Computed values

At the HSE06 hybrid DFT level, Ca2CdO3 (Immm) shows a cell volume per atom of 14 Å³ per atom.

According to TASK, ordered W0.5Mo0.5S2 (R3m) has a calculated minimum direct band gap of 1.656 eV. Experimentally, W0.5Mo0.5S2 (alloy, P63/mmc) has a smallest direct gap of 1.85 eV (photoluminescence).

At the DFT (PBEsol) level, In2AlGa3Sb6 (P1) shows a GH of 26.34 GPa, an isotropic Young's modulus in the Voigt–Reuss–Hill (VRH) scheme of 66.86 GPa, a Poisson's ratio from the Hill-averaged bulk and shear moduli of 0.269, a calculated Vickers hardness (empirical relation) of 3.977 GPa, a longitudinal wave velocity of the polycrystalline aggregate of 3.922 km s⁻¹ and a S-wave velocity of the polycrystalline material of 2.204 km s⁻¹.

According to HSE06 hybrid DFT, ZnCo3Al2 (P4/mmm) (remark: doubtful: it includes the strain energy of another functional's geometry) has a ΔEf of -0.2 eV atom⁻¹.

At the HSE06 hybrid DFT level, Hf2N2Se (P63/mmc) shows a min. optical phonon freq. at Γ (imag. as negative) of 51.80 1/cm.

According to r2SCAN meta-GGA, Co2SnGe2 (P-3m1) has a mass density of 8.369 g/cm³, a ⟨dNN⟩ of 2.370 Å, a lattice parameter a of 4.338 Å, a lattice parameter c of 4.650 Å and a Sn-site bond length averaged over the 6 nearest neighbours of 2.592 Å.

At the HSE06 hybrid DFT level, ordered Cd0.75Hg0.25Se0.25Te0.75 (Pmm2) shows a calculated bandgap of 1.0 eV.

According to r2SCAN meta-GGA, Na2YScTe4 (P2/m) has a cell volume per atom of 30 Å³ per atom.

According to DFT (PBEsol), TiPd3 (I4/mmm) (remark: doubtful: it relaxed to a cell whose proportions differ from the given one's by over 8%) has a cell volume per atom of 15 Å³ per atom. As measured, TiPd3 (Pm-3m) has a volume of 13.94 Å³/atom (diffraction).

At the rigid-ion Morse (force field) level, ordered MgSn0.5Ge0.5O3 (R3) shows a GH of 78.98 GPa, an isotropic Young's modulus in the Voigt–Reuss–Hill (VRH) scheme of 204.3 GPa, a highest zone-center phonon frequency of the computed cell of 805.1 1/cm, an excess enthalpy over a mechanical mixture of R-3 MgGeO3 and R-3 MgSnO3 of 9.736 meV atom⁻¹, a Poisson's ratio from the Hill-averaged bulk and shear moduli of 0.294 and a longitudinal wave velocity of the polycrystalline aggregate of 7.188 km s⁻¹.

According to MGGAC, NbRuIrCo (Pmmm) (at 1.5 GPa) has a DOS near EF (about ±0.2 eV) of 0.711 states/eV per atom and an average Fermi velocity of 4.472 10⁵ m/s.

According to r2SCAN meta-GGA, W2TaSi2C5 (P3m1) has a mass density of 9.134 g/cm³, a ⟨dNN⟩ of 1.963 Å, a lattice parameter a of 3.148 Å, a lattice parameter c of 14.08 Å and a Ta-site bond length averaged over the 4 nearest neighbours of 2.050 Å.